Computed values

Within vdW-DF-cx, C15 ZrV2 (No. 227) is found to have a magnetic moment per atom of 0.00 μB/atom.

Within G0W0@HSE06, alpha-MgH2 (No. 136) (on the r2SCAN structure) is found to have a calculated bandgap of 6.54 eV.

Within vdW-DF3-opt2, BaCuSF (P4/nmm) is found to have a calculated min. direct gap of 1.62 eV. Measurements on BaCuSF (P4/nmm) find a band gap of 3.2 eV (P4/nmm, 298 K, bulk, undoped).

AlSb (F-43m) was studied in DFT (PBE), where its formation energy from the elements equals -0.17 eV/atom. Measurements on AlSb (F-43m) find a formation enthalpy of -50.4 kJ/mol (298 K, tabulated standard enthalpy).

wurtzite BeO (P63mc) was studied in PBE0, where its c33 equals 502 GPa, its c44 equals 149 GPa and its c66 equals 168 GPa. Measurements on it find a C33 of 491.6 GPa (wurtzite, single crystal, 298 K, adiabatic), a C44 of 153 GPa (bromellite, 298 K) and a C66 of 167 GPa (from X-ray data).

Within PBE+D3, Na7Co2O6 (C2/c) is found to have a spin contribution to the Co magnetic moment of 2.34 μ_B and a spin contribution to the O magnetic moment of 0.26 μ_B.

α-VIr (Cmmm) was studied in PET-OMATPES (a learned potential that was trained on r²SCAN), at its own relaxed structure and not DFT's, where its atomic volume equals 13.6 Å³/atom. In the lab, VIr (Cmmm) shows a volume of 13.67 Å³/atom (diffraction).

LiMnPO4 (No. 62) was studied in revPBE+D3 (remark: D3 may have made this false), where its optical permittivity ε_opt equals 3.29.

Within PBE+D3, NaCeP2Se6 (P21/c) is found to have a formation energy from the elements of -0.75 eV/atom.

NiNb2O6 (Pbcn) was studied in vdW-DF3-opt2 (remark: in its own antiferromagnetic order), where its magnetic moment per atom equals 0.00 μB/atom.

Ce7Ni3 (P63mc) was studied in DFT (PBE), where its orientation-averaged shear modulus G equals 17.1 GPa, its isotropic Young's modulus equals 46.1 GPa, its polycrystalline Poisson's ratio ν equals 0.350, its c11 equals 71.8 GPa, its c12 equals 39.8 GPa and its c13 equals 39.0 GPa.

CsBi4Te6 (No. 12) was studied in HSE06+D3, where its calculated min. direct gap equals 0.69 eV. In experiments on it, the band gap is 0.1 eV (powder, 295 K, infrared diffuse reflectance).